Computed values

PBE run on YNbO4 (Cmmm) finished: a-axis length = 6.946 Å, b-axis lattice constant = 7.175 Å, lattice parameter c = 3.243 Å, crystallographic density Dx = 5.051 g/cm³, average nearest-neighbor distance = 2.034 Å; vs lab value: YNbO4 (β-fergusonite, C2/c): density 5.57 g/cm³ (calculated from cell)
PBEsol run on La1 Lu1 O3 (#11), +2.4% (100) biaxial strain finished: a-axis length = 5.645 Å, b-axis lattice constant = 3.818 Å, lattice parameter c = 6.724 Å, crystallographic density Dx = 8.294 g/cm³, average nearest-neighbor distance = 2.255 Å, minimum first-shell coordination distance d_min of O = 2.196 Å
PBE+U run on F9 Na2 Ni3 Rb1 (#194) finished: a-axis length = 5.748 Å, lattice parameter c = 14.23 Å
PBEsol run on N1 O1 Ta1 (#12), ε_[001] = +0.8%, uniaxial finished: a-axis length = 13.04 Å, b-axis lattice constant = 3.861 Å, lattice parameter c = 6.752 Å, crystallographic density Dx = 8.673 g/cm³, average nearest-neighbor distance = 1.949 Å, minimum first-shell coordination distance d_min of N = 1.916 Å; vs lab value: N1 O1 Ta1 (C2/m): a = 12.931, b = 3.874, c = 6.698 Å (powder X-ray diffraction, on the paper's own axes)
PBEsol run on InAlBi2 (R3m), +0.8% biaxial strain in the (0001) plane finished: a-axis length = 4.651 Å, lattice parameter c = 22.47 Å, crystallographic density Dx = 6.623 g/cm³, average nearest-neighbor distance = 2.793 Å, minimum first-shell coordination distance d_min of In = 2.876 Å, distance from indium to the furthest atom in its first coordination sphere = 2.902 Å
PBE run on La2 Ni3 Si2 (#14) finished: a-axis length = 6.840 Å, b-axis lattice constant = 6.261 Å, lattice parameter c = 12.17 Å, cell angle beta (conventional cell) = 91.40 °; vs lab value: a = 6.879, b = 6.217, c = 12.214 Å (own structure type, monoclinic, single crystal, 300 K, P21/c setting, single-crystal XRD, on the paper's own axes)
PBEsol run on InGa3As2Sb2 (Pm), -2% biaxial strain in the (001) plane finished: a-axis length = 6.807 Å, b-axis lattice constant = 4.147 Å, lattice parameter c = 7.422 Å, crystallographic density Dx = 5.684 g/cm³, average nearest-neighbor distance = 2.504 Å, minimum first-shell coordination distance d_min of Sb = 2.597 Å
PBE run on Er3 Ge3 Mn2 (#63) finished: a-axis length = 4.189 Å, b-axis lattice constant = 10.88 Å, lattice parameter c = 13.88 Å
PBE run on ordered Si0.5Ge0.5 (#51), +2.4% (100) biaxial strain finished: a-axis length = 3.929 Å, b-axis lattice constant = 4.070 Å, lattice parameter c = 5.740 Å, crystallographic density Dx = 3.644 g/cm³, average nearest-neighbor distance = 2.440 Å, minimum first-shell coordination distance d_min of Ge = 2.478 Å
PBEsol run on GeSiO4 (C2221) finished: a-axis length = 7.065 Å, b-axis lattice constant = 7.070 Å, lattice parameter c = 7.007 Å, crystallographic density Dx = 3.126 g/cm³, average nearest-neighbor distance = 1.648 Å, minimum first-shell coordination distance d_min of Si = 1.628 Å
PBE run on ordered Mg0.5Zn0.5O (#6), -0.5% (001) biaxial strain finished: a-axis length = 5.233 Å, b-axis lattice constant = 3.025 Å, lattice parameter c = 7.448 Å, crystallographic density Dx = 5.142 g/cm³, average nearest-neighbor distance = 2.124 Å, minimum first-shell coordination distance d_min of O = 2.104 Å
PBE run on ordered Hf0.5Zr0.5O2 (#115), -1.5% (001) biaxial strain finished: a-axis length = 3.551 Å, lattice parameter c = 5.291 Å, crystallographic density Dx = 8.304 g/cm³, average nearest-neighbor distance = 2.057 Å, minimum first-shell coordination distance d_min of O = 2.051 Å, distance from oxygen to the furthest atom in its first coordination sphere = 2.062 Å